Calculated properties

Ni3Be2 in I4/mmm, #139 by DFT (r2SCAN) → density 7.13 g/cc, E_compound − E_competing phases 10 meV per atom, crystal binding energy relative to isolated atoms 4.67 eV/atom, DOS at the Fermi level 0.51 per eV per atom
TaN in Pm by revTPSS → density 14.65 g/cc, DOS at the Fermi level 0.08 per eV per atom; vs experiment: TaN (hexagonal, P-62m): density = 14.1 g/cm³ (directly measured, not X-ray density)
vysotskite (PdS) by r2SCANh → mean atomic volume 17.3 Å³ per atom; vs experiment: volume = 17.08 Å³/atom (diffraction)
Nb5Te4 in I4/m, #87 by DFT (r2SCAN) → incompressibility 82 GPa
AcTaO4 in I4_1/a, #88 by DFT (r2SCAN) → computed direct gap Eg^dir 5.64 eV
Nb2SiS4F3 in Cm, #8 by vdW-DF3-opt2 → net magnetic moment μ 0.00 μB per atom
Zn12Sn12BiAs6P17 in C2, #5 by r2SCANh → mean atomic volume 23.6 Å³ per atom
(0001) Ti3W2B4C4 surface in R-3m, #166 by DFT (PBEsol) → workfunction 6.27 eV
RhTi23O48 in Cm, #8 by r2SCAN+U → density 3.79 g/cc, E_compound − E_competing phases 26 meV per atom
Sc4Hf3TaN8 in R-3m by DFT (r2SCAN) → density 9.26 g/cc, E_compound − E_competing phases 43 meV per atom, crystal binding energy relative to isolated atoms 7.10 eV/atom, DOS at the Fermi level 0.25 per eV per atom
(100) Ca7Mg16BeF48 surface in Pm, #6 by DFT (r2SCAN) → specific surface energy 0.60 J m⁻²
Hf5TiC4 in C2/m, #12 by DFT (r2SCAN) → rigidity modulus 95 GPa, Young's modulus E 242 GPa
Mn2FeRh2Pd2Pb in Pmmn, #59 by DFT (r2SCAN) → density 10.61 g/cc, E_compound − E_competing phases 99 meV per atom, crystal binding energy relative to isolated atoms 4.42 eV/atom, DOS at the Fermi level 0.35 per eV per atom
CaMgPd in Pnma, #62 by DFT (r2SCAN) → rigidity modulus 23 GPa, Young's modulus E 60 GPa
(010) CaIrZn surface in Cmcm, #63 by DFT (r2SCAN) → specific surface energy 1.16 J m⁻²
W2AlGeB2 in Amm2, #38 by DFT (PBEsol) → incompressibility 237 GPa
spinel-type Li2MoO4 by r2SCAN+U+rVV10 → enthalpy of formation -2.21 eV/atom; vs experiment: Li2MoO4 (R-3): formation enthalpy = -1520 kJ/mol (298.15 K, National Bureau of Standards evaluation of thermochemical measurements)
TaVO4 in I4_1md, #109 by r2SCAN+U → mean atomic volume 11.1 Å³ per atom
(130) Fe3Al2Si4 surface in Cmcm, #63, without spin polarization by DFT (r2SCAN) → workfunction 4.68 eV
CaCo3Ti4O12 in Im-3, #204 by r2SCAN+U → rigidity modulus 116 GPa, Young's modulus E 297 GPa
KTmZrSe4 in P-1, #2 by hybrid DFT (HSE06) (remark: 4f levels left out) → computed direct gap Eg^dir 1.95 eV
YOsIr in Amm2 by DFT (r2SCAN) → density 14.60 g/cc, E_compound − E_competing phases 7 meV per atom, crystal binding energy relative to isolated atoms 7.06 eV/atom, DOS at the Fermi level 0.72 per eV per atom
HgSn2Ge12As2 in P-3m1, #164 by r2SCAN+rVV10 → enthalpy of formation 0.01 eV/atom
Zn5Ga10Ge5As4P16 in I-4, #82 by DFT (r2SCAN) → mean atomic volume 20.6 Å³ per atom
Sc5As2Se in P4/nmm, #129 by DFT (r2SCAN) (remark: the magnetic order is undecided) → net magnetic moment μ 0.09 μB per atom
Na2PdPtCuAg in P-1, #2 by DFT (r2SCAN) → density 8.15 g/cc, E_compound − E_competing phases 21 meV per atom, crystal binding energy relative to isolated atoms 3.30 eV/atom, DOS at the Fermi level 0.33 per eV per atom
(21-30) Cs2PtSn3 surface in P-62m, #189 by r2SCAN+rVV10 (remark: perhaps lowered by a distortion) → specific surface energy 0.32 J m⁻²
Li6CdGe3Te2Se4S4 in P1, #1 by the study of doping limits (r2SCAN, against HSE06's band edges) → n-type doping limit below the conduction band minimum 0.39 eV, p-type dopability limit above the valence band edge 1.19 eV, lower of the n-type and p-type doping limits 0.39 eV
VAs2 in I4/mcm, #140, without spin polarization by DFT (r2SCAN) → enthalpy of formation -0.29 eV/atom
(101) La2MnNbO6 surface in P2_1/c, #14 by DFT (r2SCAN) → specific surface energy 1.02 J m⁻²
Ra2ZrTaO6 in R-3m, #166, neutral vacancy on the oxygen sublattice (VO), O-rich chemical potentials by DFT (r2SCAN) → E_f 7.09 eV
TiPt2Cd in Pmma by DFT (r2SCAN) → rigidity modulus 50 GPa, Young's modulus E 135 GPa